DFT results

Crystal	Symmetry	Case	Method	Remark	Result	measured
PtAu	R-3m	-	AM05	-	calculated band gap 0.0 eV	Au0.5Pt0.5 (alloy): band gap = 0 eV (metallic, no gap)
InS	I4/mcm	ε_[110] = -2.25%, uniaxial	LDA	-	volume 23 Å³/atom	unstrained InS (Pnnm): volume = 23.29 Å³/atom (diffraction)
Cs3Mn2VO6	P-1	-	PBE+U	-	energy of formation -2.0 eV/atom	-
MnSeO4	Cmcm	spins ferromagnetic	MS2	-	net moment 0.8 μB/atom	-
MoPt	P-6m2	-3% (0001) biaxial strain	PBEsol	-	volume 14 Å³/atom	-
La6HgInC2	P4/mmm	-	AM05	-	density of states within about 0.2 eV of the Fermi level 0.953 states/eV per atom	-
Sb2S3	-	atomically thin sheet, +4.8% uniaxial strain along the shortest lattice vector	HSE06@PBE	-	electron affinity 5.2 eV	-
TaHf2VC2	Cm	in the TaNb2VC2 lattice	PBE	-	density of states within about 0.2 eV of the Fermi level 0.905 states/eV per atom	-
LiAgPtSn	F-43m	-	PBEsol	without LO-TO splitting	top optical phonon 329 cm-1	-
CdCl2	R-3m	-1.5% (0001) biaxial strain	LDA	-	energy relative to the unstrained cell 2.354 meV/atom; mean in-plane stress, positive in tension -1.085 GPa	-
Sb2O3	-	atomically thin sheet	PBEsol	-	electron affinity 2.8 eV	-
Nb2WMo	Pmm2	at 8 GPa	PBE	-	volume 16 Å³/atom	-
WMoTe4	-	atomically thin sheet, +6% uniaxial strain along the shortest lattice vector, other dimensions fixed	Stillinger-Weber (force field)	-	energy relative to the unstrained cell 32.86 meV/atom; uniaxial stress, positive in tension 4.544 N/m	-
AlInSb2	P-4m2	+0.75% uniaxial strain along [001]	LDA	-	energy relative to the unstrained cell 0.247 meV/atom; uniaxial stress, positive in tension 0.350 GPa	-
CuScI3Br	Cm	-	optB88-vdW	-	calculated band gap 0.4 eV	-
Zn2SSe	P-4m2	-	LDA	-	calculated band gap 1.4 eV	-
Sb2Te3	Pnma	-	TPSS	doubtful	hole mass (harmonic mean over directions) 1.576 m_e	Sb2Te3 (R-3m): hole mass = 0.34 m_e (300 K)
Fe3SSe2	P-6m2	ε_[1-100] = -1.6%, uniaxial	PBE	-	volume 15 Å³/atom	-
cuprite-type Ag2O	-	-2.4% (001) biaxial strain	PBE+D3(BJ)	-	energy relative to the unstrained cell 0.131 meV/atom; mean in-plane stress, positive in tension -0.074 GPa	-
TaW3S8	Pmm2	-	PBE+D3(BJ)	-	volume 18 Å³/atom	-
ScMnCo	Amm2	-	optB88-vdW	doubtful	density of states within about 0.4 eV of the Fermi level 1.121 states/eV per atom; spin polarisation near the Fermi level -0.24 %; largest spin moment on one atom 2.123 μB	-
MnTe	P6_3/mmc	-	HSEsol	not the ground state	largest spin moment on one atom 4.137 μB	MnTe (NiAs type, P63/mmc): ordered moment = 5 μB (for Mn)
LuNbN2Br2	-	atomically thin sheet, in the ScNbN2Br2 lattice	TPSS	-	calculated band gap 0.9 eV	-
K2ZrO3	Pnma	shear strain of +4.5% between the [001] and [010] directions	PBEsol	-	calculated smallest direct gap 3.763 eV	-